DFT results

Task: estimate the PET-OMat-S (machine-learned potential) result for Pb4CdS3Se2 (I4mm).
Answer: volume 27.1 Å³/atom

Task: estimate the PBEsol result for wurtzite AlP (P63mc) (-2.25% biaxial strain in the (0001) plane, other dimensions held).
Answer: hole mass (harmonic mean over directions) 0.443 m_e, energy relative to the unstrained cell 14.43 meV/atom and mean in-plane stress, positive in tension -5.240 GPa

Task: estimate the HSE06 result for intermetallic TaPtCoZn (F-43m, #216) (remark: not the ground state).
Answer: net moment 0.50 μB/atom

Task: estimate the PET-MAD-S 1.6 (machine-learned potential) result for Ga4N2PSb (Amm2) (remark: without LO-TO splitting).
Answer: top optical phonon 494 cm-1

Task: estimate the r2SCAN+rVV10 result for Mg6O2RuS6 (I4/mmm, #139).
Answer: largest spin moment on one atom 1.520 μB

Q: What does BLYP give for corundum-type diindium trioxide (R-3c, #167) (+4.5% shear strain between [1-100] and [11-20]) (remark: doubtful)?
A: The hole mass (harmonic mean over directions) is 1.567 m_e.

Task: estimate the PBEsol result for the strontium lead chromium oxide SrPbCr2O8 (I-4m2, #119).
Answer: volume 15.4 Å³/atom

Task: estimate the mBJ result for Sr2RhH5 (I4mm).
Answer: calculated smallest direct gap 1.036 eV

Q: What does PBEsol give for intermetallic CrPd6Zn (P4/mmm, #123) (spins 120° spiral)?
A: The largest spin moment on one atom is 2.502 μB.

Task: estimate the PBEsol result for the uranium tungsten nitride UWN4 (P4/mmm, #123) (+1.5% biaxial strain in the (001) plane, other dimensions held).
Answer: lowest optical phonon at the zone centre (negative if imaginary) -508.1 cm⁻¹

Task: estimate the optB88-vdW result for intermetallic LaNiSn2 (Cmcm, #63).
Answer: density of states within about 0.2 eV of the Fermi level 0.492 states/eV per atom

Task: estimate the PBE+U result for Li6Mn5O12Sb (C2/m, #12).
Answer: net moment 0.92 μB/atom

Q: What does PBEsol give for the magnesium cadmium telluride Mg2Cd5Te7 (R3m, #160) (+1.5% biaxial strain in the (0001) plane)?
A: The volume is 34.6 Å³/atom.

In experiments on BaGe2 (orthorhombic, Pnma), the band gap is 1.0 eV.
Task: estimate the HSE06 result for BaGe2 (I4/mmm).
Answer: calculated band gap 0.00 eV

Q: What does HISS give for intermetallic Mn5Pd (P-3m1, #164) (on the lattice of Co5Pd)?
A: The net moment is 1.75 μB/atom.

Q: What does PET-OMat-S (machine-learned potential) give for intermetallic TiNi6Pb (P4/mmm, #123) (remark: without LO-TO splitting)?
A: The top optical phonon is 272 cm-1.

Q: What does PBEsol give for Ba4Bi2MgN2Sr (Cmmm, #65) (remark: without LO-TO splitting)?
A: The top optical phonon is 496 cm-1.

Task: estimate the PBEsol result for intermetallic Ti5Mo4Al (P4/mmm, #123).
Answer: density of states within about 0.2 eV of the Fermi level 1.334 states/eV per atom

In experiments on CuWO4 (P-1), the band gap is 2.3 eV (triclinic, wolframite-related, 300 K, optical absorption).
Q: What does HSE06 give for triclinic cupric tungstate?
A: The calculated band gap is 2.86 eV.

Q: What does LDA give for MgFeIr (Imma) (spins 90° spiral)?
A: The net moment is 0.00 μB/atom.

Q: What does r2SCAN give for CdZn5Se4Te2 (P31m) (+1.6% biaxial strain in the (0001) plane)?
A: The hole mass (harmonic mean over directions) is 0.272 m_e, the energy relative to the unstrained cell is 4.344 meV/atom and the mean in-plane stress, positive in tension is 1.790 GPa.

Task: estimate the HSE06+D3 result for C10H6Cl2N4 (P-1, #2).
Answer: density 1.608 g/cm³, mean distance to the nearest neighbour 1.221 Å, lattice constant a 5.277 Å, lattice constant b 9.198 Å, lattice constant c 11.61 Å and mean distance from the Cl site to its first shell of neighbours 1.704 Å

Task: estimate the r2SCAN+SOC result for intermetallic La3Au2 (P4/mbm, #127).
Answer: density of states within about 0.2 eV of the Fermi level 1.074 states/eV per atom and energy relative to the I4/mmm structure -49.83 meV/atom

Task: estimate the PBEsol result for the iridium copper telluride IrCu2Te6 (P-31m, #162).
Answer: volume 23.2 Å³/atom

Q: What does r2SCAN give for In3AlP2Sb2 (Cm)?
A: The mean distance from the Al site to its 4 nearest neighbours is 2.572 Å.

Task: estimate the r2SCAN result for TaCoCu4 (F-43m).
Answer: density 11.23 g/cm³, mean distance to the nearest neighbour 2.474 Å, lattice constant a 6.635 Å and mean distance from the Co site to its 16 nearest neighbours 2.780 Å

Task: estimate the HSE06 result for PbGe4S2Te3 (Cm) (remark: doubtful).
Answer: calculated smallest direct gap 0.595 eV

Task: estimate the r2SCAN result for the vanadium titanium arsenide VTiAs2 (Pmc2_1, #26).
Answer: density 6.300 g/cm³, mean distance to the nearest neighbour 2.479 Å, lattice constant a 3.449 Å, lattice constant b 6.322 Å, lattice constant c 6.012 Å and mean distance from the Ti site to its 10 nearest neighbours 2.790 Å

Q: What does SevenNet-0 (machine-learned potential) give for B2BaO6Sc (R-3, #148)?
A: The shear modulus (Hill average) is 25.05 GPa, the Young's modulus (Hill average) is 67.03 GPa, the elastic constant C11 is 141.9 GPa, the elastic constant C12 is 61.81 GPa, the elastic constant C13 is 48.05 GPa and the elastic constant C33 is 69.74 GPa.

Q: What does LAK give for AlAsIn2P2 (P3m1, #156) (+1.6% biaxial strain in the (0001) plane)?
A: The calculated smallest direct gap is 1.472 eV.

Task: estimate the PBEsol result for Mg7S5Se2 (R-3m, #166).
Answer: hole mass (harmonic mean over directions) 0.521 m_e

Q: What does HSE06 give for C4Ge4PbSi6Sn (Amm2, #38) (remark: doubtful: it includes the strain energy of another functional's geometry)?
A: The energy of formation is 0.42 eV/atom.